formula & space group & system & method & remark & result & expt. \\
\hline
BaCaIr$_{3}$Rh & No. 166 & - & PET-MAD-S 1.6 (machine-learned potential) & without LO-TO splitting & highest Γ-point phonon frequency 205 cm^-1 & - \\
CdGeTeO6 & P-31m & -1.5% biaxial strain in the (0001) plane & rev-vdW-DF2 & - & D(E) averaged from about 0.4 eV below to about 0.4 eV above E$_{F}$ 0.576 states/eV per atom; energy relative to the unstrained structure 5.866 meV atom⁻¹; avg. in-plane stress (+ = tension) -4.705 GPa & - \\
Au$_{3}$CuIn$_{2}$ & No. 156 & - & optB88-vdW & - & D(E) averaged from about 0.2 eV below to about 0.2 eV above E$_{F}$ 0.325 states/eV per atom & - \\
CdO & No. 225 & +2.25% uniaxial strain along [001], other dimensions held & r2SCAN & - & lowest optical phonon frequency at Γ (imaginary shown as negative) 208.5 cm^-1 & - \\
SiCl4 & I-43m & on the lattice of SiBr4 & r2SCAN+D3(BJ) & - & median photon energy of the optical transitions 11.25 eV & - \\
Ti$_{3}$RuRh$_{2}$ & No. 123 & - & PET-OMat-S (machine-learned potential) & - & C$_{44}$ 60.61 GPa; Poisson's ratio ν$_{H}$ in the Hill approximation 0.406 & - \\
La$_{4}$PtO$_{8}$ & No. 65 & - & r2SCAN & - & volume 14.5 Å³ per atom & - \\
Ru$_{3}$Rh$_{2}$Co$_{2}$ & No. 12 & - & r2SCAN & - & net spin moment 0.61 μB/atom & - \\
Ta$_{2}$Mo$_{2}$CN$_{3}$ & No. 156 & +0.5% uniaxial strain along [0001] & SCAN & - & calculated E$_{g}$ 0.00 eV & - \\
Fe$_{8}$Pt & No. 139 & spins ferromagnetic & SOGGA & doubtful: it includes the strain energy of another functional's geometry & formation energy 0.01 eV per atom & - \\
RbScS$_{2}$ & No. 194 & on the lattice of CsScS2 & r2SCAN & - & harmonic mean of the directional hole effective masses 0.614 m_0 & - \\
MnIrCoGe & F-43m & - & PBEsol & - & net spin moment 1.25 μB/atom & - \\
Ta$_{5}$Cr$_{4}$ & No. 139 & - & LAK & - & calculated E$_{g}$ 0.00 eV & - \\
NiAs-type NbS & - & -2.25% uniaxial strain along [11-20], other dimensions held & r2SCAN+SOC & - & D(E) averaged from about 0.2 eV below to about 0.2 eV above E$_{F}$ 0.641 states/eV per atom; average electron speed at the Fermi level 5.421 10⁵ m/s; energy relative to the unstrained structure 6.398 meV atom⁻¹; stress along the uniaxial loading direction (positive for tension) -5.929 GPa & - \\
rhombohedral As$_{2}$Te$_{3}$ & - & +0.75% biaxial strain in the (0001) plane & HSE06+D3 & - & volume 27.6 Å³ per atom & unstrained As2Te3 (C2/m): volume = 28.25 Å³/atom (diffraction) \\
ZrPdAuTl & F-43m & - & HSE06 & - & D(E) averaged from about 0.2 eV below to about 0.2 eV above E$_{F}$ 0.301 states/eV per atom; average electron speed at the Fermi level 8.286 10⁵ m/s & - \\